Computed values

At the r2SCAN level, substitutional Al on the Hg site in CdHgPI [Pmm2, no. 25] (25% Al substitution) shows a theoretical largest spacing between adjacent energy levels near the Fermi level of 0.971 eV and a theoretical energy of the lowest unoccupied state relative to the highest occupied state of 0.000 eV.
At the HSEsol level, ordered Hf0.25Zr0.75O2 [P-42m, no. 111] shows a theoretical largest spacing between adjacent energy levels near the Fermi level of 5.744 eV and a theoretical energy of the lowest unoccupied state relative to the highest occupied state of 5.744 eV.
According to HSE06@PBE, a neutral Ge-on-Hf antisite defect (6-fold site) in HfGe2N4 [R3m, no. 160] (28-atom simulation cell) has a theoretical largest spacing between adjacent energy levels near the Fermi level of 2.147 eV and a theoretical energy of the lowest unoccupied state relative to the highest occupied state of 2.147 eV.
At the HSE06@PBE level, substitutional Sb on the Si site in SiO2 [Fddd, no. 70] (1 out of 12) shows a theoretical largest spacing between adjacent energy levels near the Fermi level of 3.735 eV, a theoretical energy of the lowest unoccupied state relative to the highest occupied state of 1.940 eV, a total magnetization of the cell of 1 Bohr magnetons and a maximum spin magnetic moment on a single atom of 0.193 Bohr magnetons. Measurements on undoped SiO2 (phase not stated) find a band gap of 9.0 eV (300 K).
At the HSE06@PBE level, a neutral Al-on-Ga antisite defect (site 5 of 5) in ordered Ga0.625Al0.375N [P3m1, no. 156] (48-atom simulation cell) shows a theoretical largest spacing between adjacent energy levels near the Fermi level of 3.829 eV and a theoretical energy of the lowest unoccupied state relative to the highest occupied state of 3.829 eV.
According to HSE06@PBE, substitutional In on the Sn site in PbCl2-type SnCl2 (1 out of 8) has a theoretical largest spacing between adjacent energy levels near the Fermi level of 1.716 eV, a theoretical energy of the lowest unoccupied state relative to the highest occupied state of 0.942 eV, a total magnetization of the cell of 1 Bohr magnetons and a maximum spin magnetic moment on a single atom of 0.269 Bohr magnetons. In the lab, undoped SnCl2 (Pnma) shows a band gap of 3.9 eV.
At the HSE06 level, MoSSe [P-6m2] (under +0.8% of biaxial strain in the (0001) plane) shows a theoretical largest spacing between adjacent energy levels near the Fermi level of 1.005 eV and a theoretical energy of the lowest unoccupied state relative to the highest occupied state of 1.005 eV. As measured, MoSSe (P3m1) has an optical gap of 1.68 eV (film, 1 layer, photoluminescence).
At the PBE0 level, Sb4S4BrI3 [Pm, no. 6] shows a theoretical largest spacing between adjacent energy levels near the Fermi level of 2.808 eV and a theoretical energy of the lowest unoccupied state relative to the highest occupied state of 2.808 eV.
At the PW91 level, a neutral Ga vacancy defect in GaAl2PAs2 [P3m1, no. 156] (24-atom simulation cell) shows a theoretical largest spacing between adjacent energy levels near the Fermi level of 1.101 eV and a theoretical energy of the lowest unoccupied state relative to the highest occupied state of 0.000 eV.
At the HSE06@PBE level, a neutral Ge-on-Si antisite defect (site 1 of 2) in ordered Ge0.25Si0.75O2 [Cmmm, no. 65] (24-atom simulation cell) shows a theoretical largest spacing between adjacent energy levels near the Fermi level of 5.796 eV and a theoretical energy of the lowest unoccupied state relative to the highest occupied state of 5.796 eV.
At the LDA level, substitutional Ga on the Si site (site 1 of 2) in alpha-Si3N4 [P31c, no. 159] (1 out of 12) shows a theoretical largest spacing between adjacent energy levels near the Fermi level of 4.487 eV and a theoretical energy of the lowest unoccupied state relative to the highest occupied state of 0.000 eV. Experimentally, undoped Si3N4 (P31c) has an optical gap of 5.6 eV (powder, diffuse reflectance edge).
According to PBEsol, ordered Zr0.25Ti0.75O2 [Pm, no. 6] has a theoretical largest spacing between adjacent energy levels near the Fermi level of 2.922 eV and a theoretical energy of the lowest unoccupied state relative to the highest occupied state of 2.922 eV.